| Formula | Space group | Functional | Volume [Å³/atom] | lab value |
|---|---|---|---|---|
| Ag2Hg2PdF18 | P-3 | HSEsol | 15.4 | - |
| SrCaMgSi2O7 | Cmm2 | r2SCAN | 13.2 | - |
| CrTi2NbN4 | Cmmm | r2SCAN | 9.7 | - |
| CdSb2O4 | P42/mbc | r2SCAN | 17.9 | - |
| CsSrMnCrN4 | Pbcm | PBEsol | 16.2 | - |
| K24Bi7AuCl48 | P-1 | HSEsol | 31.2 | - |
| LaCo3Al3 | P4/nmm | r2SCAN | 15.4 | - |
| Pt14CuGe | R3m | PBEsol | 14.8 | - |
| GeSi5N8 | P-1 | r2SCAN | 10.7 | - |
| Ga2SeS | Pmn21 | r2SCAN+rVV10 | 23.8 | - |
| HfOI2 | Immm | r2SCAN | 30.5 | - |
| SrInGe4N7 | P63mc | r2SCAN | 12.8 | - |
| Pd5Se4 | P2 | r2SCAN | 20.4 | - |
| YCo | R-3m | r2SCAN | 22.9 | - |
| Cu6Hg3As4S12 | R3 | HSE06 | 20.8 | volume 20.43 Å³/atom (diffraction) |
| Pd15Se2 | P4mm | r2SCAN | 16.1 | - |
| Li2SrBr4 | C2/m | r2SCAN | 31.0 | - |
| B4AsP3 | P-43m | r2SCAN+rVV10 | 12.1 | - |
| NaYBi2MgI12 | P312 | r2SCAN | 43.4 | - |
| BeSiB2 | P42/mmc | r2SCAN | 9.6 | - |
| Ta2Au2C | P-3m1 | r2SCAN | 15.5 | - |
| RbAg2VS4 | Ama2 | r2SCAN+rVV10 | 25.4 | - |
| MgAl2O4 | R-3m | r2SCAN | 10.4 | MgAl2O4 (Fd-3m): volume 9.42 Å³/atom (diffraction) |
| Zr57O23 | P321 | r2SCAN | 17.1 | - |
| defect chalcopyrite cadmium thioaluminate | - | HSEsol | 22.1 | volume 22.82 Å³/atom (diffraction) |
| nickel titanate (NiTiO3) | Imm2 | r2SCAN | 10.4 | NiTiO3 (R-3): volume 10.11 Å³/atom (diffraction) |
| Re7MnB16 | Pmma | r2SCAN | 8.9 | - |
| Ti2TcAl | Pmma | PBEsol | 15.1 | - |
| Ta3Ru2P2 | P4/mmm | r2SCAN | 15.9 | - |
| Cs4Ca3As2S2 | Cccm | HSE06+D3 | 35.2 | - |
| CaGd7Al7SiO24 | P1 | r2SCAN | 10.2 | - |
| Ba2AgRuO6 | Pmc21 | r2SCAN | 14.2 | - |